Simulation summary

cubic Laves phase LuCo2 [Fd-3m] / DFT-PBEsol / crystallographic density Dx: 11.60 g/cm3 / mean NN distance: 2.598 Å / length of lattice vector a: 6.949 Å / mean bond length between the Lu site and its 16 nearest neighbours: 2.913 Å [measured: a = 7.123 Å (C15 Cu2Mg type)]
wurtzite ZnO / DFT-PBE / crystallographic density Dx: 5.444 g/cm3 / mean NN distance: 2.003 Å / length of lattice vector a: 3.287 Å / length of lattice vector c: 5.305 Å / mean bond length between the O site and its 4 nearest neighbours: 2.005 Å [measured: density = 5.6 g/cm³ (zincite, synthetic), a = 3.246, c = 5.194 Å (wurtzite, ceramic, XRD Rietveld refinement)]
PbSiBi2 [R3m] / DFT-PBEsol / crystallographic density Dx: 8.021 g/cm3 / mean NN distance: 2.860 Å / length of lattice vector a: 4.892 Å / length of lattice vector c: 19.57 Å / mean distance between the Bi site and its first-shell neighbors: 2.884 Å
ordered Sb2Se0.5S0.5 [P-3m1, no. 164] / r2SCAN+D3(BJ) / crystallographic density Dx: 6.088 g/cm3 / mean NN distance: 2.836 Å / length of lattice vector a: 4.094 Å / length of lattice vector c: 22.48 Å / mean bond length between the Sb site and its 6 nearest neighbours: 3.023 Å
Ga5AlP6 [P3m1, no. 156] / DFT-PBEsol / crystallographic density Dx: 3.855 g/cm3 / mean NN distance: 2.354 Å / length of lattice vector a: 3.837 Å / length of lattice vector c: 18.97 Å / mean bond length between the P site and its 4 nearest neighbours: 2.357 Å
Hg3SnSe2Te2 [Pmmm, no. 47] / DFT (r2SCAN) / crystallographic density Dx: 8.774 g/cm3 / mean NN distance: 2.956 Å / length of lattice vector a: 4.208 Å / lattice parameter b: 5.983 Å / length of lattice vector c: 8.522 Å / mean bond length between the Hg site and its 6 nearest neighbours: 3.014 Å
Ta3SbS10 [Pm, no. 6] / DFT-PBE / crystallographic density Dx: 4.217 g/cm3 / mean NN distance: 2.353 Å / length of lattice vector a: 6.209 Å / lattice parameter b: 3.971 Å / length of lattice vector c: 15.85 Å / conventional unit-cell parameter β: 96.84 deg
TlYSn2O6 [I-42m, no. 121] / DFT-PBEsol / crystallographic density Dx: 7.973 g/cm3 / mean NN distance: 2.169 Å / length of lattice vector a: 5.595 Å / length of lattice vector c: 8.338 Å / mean bond length between the Tl site and its 12 nearest neighbours: 2.891 Å
SbGa3P4 [R3m, no. 160] / DFT-PBEsol / crystallographic density Dx: 4.256 g/cm3 / mean NN distance: 2.384 Å / length of lattice vector a: 3.839 Å / length of lattice vector c: 41.71 Å / mean bond length between the Sb site and its 4 nearest neighbours: 2.736 Å
Al2ZnSnO6 [P-6m2, no. 187] / DFT-PBEsol / crystallographic density Dx: 5.006 g/cm3 / mean NN distance: 1.950 Å / length of lattice vector a: 3.289 Å / length of lattice vector c: 11.83 Å / mean bond length between the Al site and its 3 nearest neighbours: 1.972 Å
Ti3MoN2 [Pc] / DFT-PBE / crystallographic density Dx: 5.935 g/cm3 / mean NN distance: 2.057 Å / length of lattice vector a: 5.229 Å / lattice parameter b: 5.862 Å / length of lattice vector c: 5.303 Å / conventional unit-cell parameter β: 112.9 deg
NbRu [Cmmm] / DFT-PBEsol / crystallographic density Dx: 10.45 g/cm3 / mean NN distance: 2.639 Å / length of lattice vector a: 3.275 Å / lattice parameter b: 4.545 Å / length of lattice vector c: 4.140 Å / shortest interatomic distance involving Ru: 2.639 Å
CuS [P6_3mc, no. 186] / DFT (LDA) / crystallographic density Dx: 4.843 g/cm3 / mean NN distance: 2.198 Å / length of lattice vector a: 3.550 Å / length of lattice vector c: 18.02 Å / mean bond length between the Cu site and its 4 nearest neighbours: 2.201 Å [measured: CuS (hexagonal, P63/mmc): density = 4.6 g/cm³ (298 K)]
ZrMoN2 [P4/mmm, no. 123] / DFT (r2SCAN) / crystallographic density Dx: 8.051 g/cm3 / mean NN distance: 2.227 Å / length of lattice vector a: 3.149 Å / length of lattice vector c: 4.476 Å / mean bond length between the Zr site and its 6 nearest neighbours: 2.230 Å
VRe3P4 [Pmm2, no. 25] / DFT-PBE / crystallographic density Dx: 10.90 g/cm3 / mean NN distance: 2.400 Å / length of lattice vector a: 3.236 Å / lattice parameter b: 6.150 Å / length of lattice vector c: 5.614 Å / mean bond length between the Re site and its 6 nearest neighbours: 2.434 Å
AlGe2TaO6 [P4/mmm, no. 123] / DFT-PBEsol / crystallographic density Dx: 6.516 g/cm3 / mean NN distance: 2.013 Å / length of lattice vector a: 3.863 Å / length of lattice vector c: 7.672 Å / mean bond length between the Al site and its 6 nearest neighbours: 1.904 Å
Sr2FeNbO6 [P4/mmm, no. 123] / DFT-PBEsol / crystallographic density Dx: 5.738 g/cm3 / mean NN distance: 2.092 Å / length of lattice vector a: 3.926 Å / length of lattice vector c: 7.883 Å / mean bond length between the Sr site and its 12 nearest neighbours: 2.787 Å
Ga3N2Sb [I-4m2] / DFT-PBEsol / crystallographic density Dx: 6.133 g/cm3 / mean NN distance: 2.131 Å / length of lattice vector a: 3.148 Å / length of lattice vector c: 19.61 Å / mean bond length between the N site and its 4 nearest neighbours: 1.954 Å
Ba8P4OH2 [I4/mmm, no. 139] / DFT-PBEsol / crystallographic density Dx: 4.811 g/cm3 / mean NN distance: 2.758 Å / length of lattice vector a: 4.966 Å / length of lattice vector c: 34.72 Å / mean distance between the P site and its first-shell neighbors: 3.532 Å
ZrTaSi2 [Pm, no. 6] / DFT-PBEsol / crystallographic density Dx: 8.479 g/cm3 / mean NN distance: 2.533 Å / length of lattice vector a: 5.129 Å / lattice parameter b: 3.757 Å / length of lattice vector c: 13.35 Å / conventional unit-cell parameter β: 90.70 deg
Mn2PBr [R3m, no. 160] / rev-vdW-DF2 / crystallographic density Dx: 4.727 g/cm3 / mean NN distance: 2.372 Å / length of lattice vector a: 3.474 Å / length of lattice vector c: 22.25 Å / mean bond length between the P site and its 4 nearest neighbours: 2.281 Å
SnSi2 [Fm-3m, no. 225] / DFT (r2SCAN) / crystallographic density Dx: 4.210 g/cm3 / mean NN distance: 2.819 Å / length of lattice vector a: 6.510 Å / shortest interatomic distance involving Sn: 2.819 Å
Pb2LaTaO6 [Amm2, no. 38] / DFT-PBE / crystallographic density Dx: 7.423 g/cm3 / mean NN distance: 2.091 Å / length of lattice vector a: 8.079 Å / lattice parameter b: 6.557 Å / length of lattice vector c: 7.012 Å / mean bond length between the La site and its 6 nearest neighbours: 2.429 Å
BaNi2Bi2O [P4/mmm] / DFT-PBE (remark: doubtful) / crystallographic density Dx: 8.926 g/cm3 / mean NN distance: 2.560 Å / length of lattice vector a: 4.433 Å / length of lattice vector c: 6.519 Å / mean bond length between the Ni site and its 2 nearest neighbours: 2.217 Å
GeSc2S2Te2 [Imm2, no. 44] / DFT-PBE / crystallographic density Dx: 4.536 g/cm3 / mean NN distance: 2.593 Å / length of lattice vector a: 5.502 Å / lattice parameter b: 5.754 Å / length of lattice vector c: 11.14 Å / mean bond length between the Sc site and its 6 nearest neighbours: 2.787 Å
CdSnSTe [P3m1, no. 156] / DFT-PBEsol / crystallographic density Dx: 5.040 g/cm3 / mean NN distance: 2.709 Å / length of lattice vector a: 4.147 Å / length of lattice vector c: 8.645 Å / mean bond length between the Sn site and its 4 nearest neighbours: 3.035 Å
B2 MgDy / DFT-PBEsol / crystallographic density Dx: 5.780 g/cm3 / mean NN distance: 3.267 Å / length of lattice vector a: 3.772 Å / mean bond length between the Dy site and its 8 nearest neighbours: 3.267 Å [measured: a = 3.759 Å (powder, diffraction)]
ordered MoS1.5Se0.5 [P3m1, no. 156] / rVV10 / crystallographic density Dx: 5.343 g/cm3 / mean NN distance: 2.473 Å / length of lattice vector a: 3.279 Å / length of lattice vector c: 12.25 Å / mean bond length between the Mo site and its 6 nearest neighbours: 2.486 Å
ordered ScGa0.5Al0.5O3 [Cm, no. 8] / DFT (r2SCAN) / crystallographic density Dx: 4.259 g/cm3 / mean NN distance: 1.897 Å / length of lattice vector a: 12.11 Å / lattice parameter b: 3.159 Å / length of lattice vector c: 5.784 Å / conventional unit-cell parameter β: 95.08 deg
HfTiV2Si4 [Pm] / DFT-PBEsol / crystallographic density Dx: 6.417 g/cm3 / mean NN distance: 2.458 Å / length of lattice vector a: 4.940 Å / lattice parameter b: 3.648 Å / length of lattice vector c: 6.327 Å / conventional unit-cell parameter β: 90.64 deg
InSe [F-43m, no. 216] / PBE+D3(BJ) / crystallographic density Dx: 4.679 g/cm3 / mean NN distance: 2.816 Å / length of lattice vector a: 6.504 Å / shortest interatomic distance involving In: 2.816 Å [measured: InSe (phase not stated): density = 5.55 g/cm³]
Ge2BiSb3S8 [C222, no. 21] / DFT-PBE / crystallographic density Dx: 4.857 g/cm3 / mean NN distance: 2.736 Å / length of lattice vector a: 7.819 Å / lattice parameter b: 10.92 Å / length of lattice vector c: 7.819 Å / mean distance between the S site and its first-shell neighbors: 2.757 Å